At the HSE06 level, the (0001) surface plane of 4H-Ge (slab thickness 13.2 Å, H-passivated) shows a calculated band gap of 0.9 eV. According to HSE06, the (100) surface plane of titanium tin oxide (TiSnO4) in No. 119 (slab thickness = 7.8 Å) has a calculated band gap of 4.2 eV. At the r2SCAN level, the (100) surface plane of yttrium aluminum nitride (YAl2N3) in No. 11 (slab thickness = 5.6 Å) shows a calculated band gap of 0.0 eV. At the r²SCAN+rVV10 level, the (10-10) surface plane of molybdenum nitride (MoN) in No. 194 (slab thickness = 4.9 Å) shows a calculated band gap of 0.0 eV. As measured, bulk MoN (hexagonal, ordered, P63mc) has a band gap of 0 eV (a metal, no gap). At the HSE06 level, a 2D form of BiSb3Te6 in No. 6 (1L) shows a calculated band gap of 1.1 eV. In experiments on bulk BiSb3Te6 (alloy, R-3m), the band gap is 0.17 eV (FTIR absorption edge). According to RPBE, a (0001)-cut slab of Ag (roughly 7 Å in thickness, outermost Ag sites occupied by Cu) has a calculated band gap of 0.0 eV. At the HSE06@PBE level, the (001) surface plane of ordered Ge0.5Si0.5O2 in No. 14 (slab thickness = 7.0 Å) shows a calculated band gap of 4.8 eV. According to revPBE, HfTiSi4 in C2/m has a calculated band gap of 0.0 eV. At the PBE0@PBE level, ordered HfGe0.5Si0.5O4 in No. 82 shows a calculated band gap of 7.3 eV. At the GLLB-SC level, a 2D form of MoW2SeS5 shows a calculated band gap of 2.4 eV. At the LDA level, a 2D form of ordered InSe0.5S0.5 in No. 160 (4-layer) shows a calculated band gap of 0.8 eV. According to revPBE, ordered Hf0.5Zr0.5Si in No. 14 has a calculated band gap of 0.0 eV.